## MgZn5O6 (C222, No. 21), under biaxial strain of +0.8% in the (010) plane
PBEsol results
electron effective mass: 0.17 electron masses

## potarite (PdHg) (P4/mmm), +1.5% shear strain between [100] and [001]
PBEsol results
computed band gap: 0.00 eV

## In3Sb2As (I-4m2, No. 119)
AM05 results
volume: 32.6 Å³ per atom

## KNaMnH6 (P4/nmm, No. 129)
PBEsol results
formation energy: -0.08 eV per atom

## SrZrTeO6 (P312, No. 149), 9 GPa
PBEsol results
onset of strong absorption (10 per μm): 4.092 eV
reflectance at 589 nm: 12.53 %
refractive index at 589 nm: 2.096
extinction coefficient at 589 nm: 0.000
refractive index at 193 nm: 2.291
extinction coefficient at 193 nm: 0.661

## Y3TaO7 (Cmcm, No. 63), under biaxial strain of -3% in the (010) plane
HSE06 results
computed band gap: 4.93 eV

## Y3Co2In4 (P-6, No. 174)
r2SCAN results
formation energy: -0.40 eV per atom

## Pb4Cd2Te5Se (C2/m, No. 12), under biaxial strain of -1% in the (001) plane
PBE0 results
volume: 31.3 Å³ per atom

## K2CP2 (C2/m, No. 12)
optB88-vdW results
remark: doubtful
electron effective mass: 1.18 electron masses

## NbMoSeTe3 (P-6m2, No. 187)
BEEF-vdW results
computed band gap: 0.00 eV

## LiIrSn2O6 (R3, No. 146), lattice fixed to that of LiIrPb2O6
MS2 results
density of states within about 0.2 eV of the Fermi level: 0.422 states/eV per atom

## ZrNbSe4 (P2/m, No. 10), under uniaxial strain of +3% in the [001] direction
rev-vdW-DF2 results
volume: 23.5 Å³ per atom

## Ga4Sb4P5As3 (Pmm2)
PET-OMat-S (machine-learned potential) results
lowest optical phonon at the zone centre (negative if imaginary): -31.97 cm⁻¹

## Mg3Hg3Se5Te (P3m1)
PBEsol results
lowest optical phonon at the zone centre (negative if imaginary): 15.21 cm⁻¹

## C28H24N2O4S4 (P-1), at 2 GPa
optB88-vdW results
electron effective mass: 1.72 electron masses

## NiRhCu6 (P4/mmm)
PET-OMat-S (machine-learned potential) results
volume: 12.0 Å³ per atom

## Sn2Pb3Si3 (Amm2)
WC results
remark: doubtful: it includes the strain energy of another functional's geometry
formation energy: 0.32 eV per atom

## Cs2PbF2Br4 (C2/m)
HSE06 results
mean distance from the Pb site to its 2 nearest neighbours: 2.116 Å

## Hf2FeCoNi2GaAl (Pmm2, No. 25), lattice fixed to that of Ti2FeCoNi2GaAl
r2SCAN results
remark: doubtful
spin polarisation near the Fermi level: 68.78 %

## Mg4Nb2O9 (P321, No. 150), P321 configuration, 8% heteroatomic pairs
MACE-MPA-0 (machine-learned potential) results
volume: 11.3 Å³ per atom
lab value: Mg4Nb2O9 (P-3c1): volume 10.79 Å³/atom (diffraction)

## hexagonal La2O2S, +4.5% biaxial (0001) strain at constant perpendicular cell length
B3PW91 results
computed band gap: 4.41 eV

## In2AlN3 (P-3m1, No. 164)
PBEsol results
density: 7.420 g/cm³
mean distance to the nearest neighbour: 2.200 Å
lattice constant a: 3.147 Å
lattice constant c: 7.793 Å
mean distance from the N site to its 8 nearest neighbours: 2.414 Å

## WMoRuCu (Pmm2, No. 25), 10 GPa
PBEsol results
volume: 13.5 Å³ per atom

## Hf2MnIn (P4/mmm, No. 123)
vdW-DF2 results
remark: without LO-TO splitting
highest zone-center phonon: 186 cm⁻¹